formula  symmetry  system  functional  remark  result  measured
MoCu2  I4/mmm  -  DFT-r2SCAN  -  C13 173.8 GPa; C33 227.3 GPa; C44 122.6 GPa; Poisson's ratio (Voigt–Reuss–Hill average) 0.346; isotropic aggregate VP 5.497 km/s; transverse sound velocity vt of the polycrystalline aggregate 2.668 km/s  -
Ir₃Pd  Pmmn  -  DFT (LDA)  -  electronic density of states near the Fermi level (within about 0.2 eV) 1.499 states/eV per atom  -
AlC₂Cr₂Hf  P6₃/mmc  -  r2SCAN+rVV10  -  formation energy per atom -0.41 eV per atom  -
Cd₂Mg₂SSe₃  P3m1  -  MACE-MPA-0 (machine-learned potential)  -  shear modulus (VRH average) 15.46 GPa; Hill Young's modulus EH 41.47 GPa; C11 65.52 GPa; C12 37.07 GPa; C13 28.37 GPa; C33 73.58 GPa  -
B₂Co₃In₂  Cmmm  -  DFT (LDA)  -  electronic density of states near the Fermi level (within about 0.2 eV) 0.648 states/eV per atom; maximum local spin moment 0.000 Bohr magnetons  -
Ge₄Hf₃Pd₄Zr  Cm  -  DFT-r2SCAN  -  cell length a 15.21 angstrom; b 4.275 angstrom; unit cell dimension c 7.401 angstrom; theoretical density 10.61 g/cm³; mean nearest-neighbour distance 2.613 angstrom; ∠(a, c) of the conventional cell 119.1 °  -
Cu₂GeHgSeTe₃  Cm  -  SCAN+rVV10  -  electronic density of states near the Fermi level (within about 0.2 eV) 0.069 states/eV per atom  -
C₄H₁₂Cl₂CoN₂₀  P4nc  -  DFT-r2SCAN  -  cell length a 9.471 angstrom; unit cell dimension c 8.731 angstrom; theoretical density 1.993 g/cm³; mean nearest-neighbour distance 1.228 angstrom; minimum first-shell distance around H 1.012 angstrom; maximum first-shell bond length around hydrogen 1.024 angstrom  a = 9.739, c = 8.414 Å (153 K, diffraction)
Fe₃Mn₂Pt₅  P4/mmm  -  DFT-r2SCAN  not the ground state  computed band gap Eg 0.00 eV  -
C8H18N2O4  C2/m  at 6 GPa  HSE06+D3(BJ)  -  lowest zone-center optical phonon frequency (negative if imaginary) -103.2 cm⁻¹  -
GeSc₂Te₄  C2/m  -  SCAN0  -  computed band gap Eg 1.47 eV  -
Mg₄SSe₂Te  R3m  -  AK13  -  me* 0.35 m_e  -
Ni5AgCu4Bi2  Cm  -  DFT-r2SCAN  -  electronic density of states near the Fermi level (within about 0.4 eV) 0.570 states/eV per atom  -
Ag₄Pt  R3̄m  -  DFT-PBEsol  -  volume per atom 16.2 A^3/atom  -
B₄V  Immm  -  HISS  -  volume per atom 7.6 A^3/atom  -
AlP  F-43m  on the lattice of AlAs  GW (G0W0@PBE)  -  computed Eg (direct) 3.206 eV  unstrained AlP (F-43m): smallest direct gap 3.6 eV (298 K)
Fe₂Pt₄S₃Se  Cm  -  PBEsol+DMFT  -  largest long-lived d-shell local moment in the paramagnetic state 0.486 Bohr magnetons; largest equal-time local magnetic moment of any d shell 1.829 Bohr magnetons; quasiparticle mass enhancement factor m*/mb 1.334  -
Cl₆MgSi  R3̄  -  GW (G0W0@r2SCAN)  -  computed Eg (direct) 5.883 eV  -
Pb4Cd2O4BrCl3  P1  +1.5% biaxial strain in the (010) plane, other dimensions held  r2SCAN+rVV10+SOC  -  directionally averaged hole effective mass (harmonic mean) 1.436 m_e  -
LaNiO6Br  P312  spins parallel  TASK  -  computed band gap Eg 0.75 eV  -
Cu₅Ni₂  C2/c  -  EAM (force field)  -  shear modulus (VRH average) 55.98 GPa; Hill Young's modulus EH 147.7 GPa; Poisson's ratio (Voigt–Reuss–Hill average) 0.319; isotropic aggregate VP 4.897 km/s; transverse sound velocity vt of the polycrystalline aggregate 2.525 km/s; Debye temperature from elastic constants 370.2 K  -
Ga₂Sb₂Se₃Te₃  P2/m  -  vdW-DF3-opt1  -  formation energy per atom -0.21 eV per atom  -
ordered CdSe₀.₅Te₀.₅  P3m1  applied [0001]–[112̄0] shear of +3%  DFT (LDA)  -  strain energy Es 1.062 meV per atom; σ_shear 0.372 GPa  -
CaCdO₆SZn  R3  -  DFT (LDA)  -  directionally averaged hole effective mass (harmonic mean) 4.917 m_e  -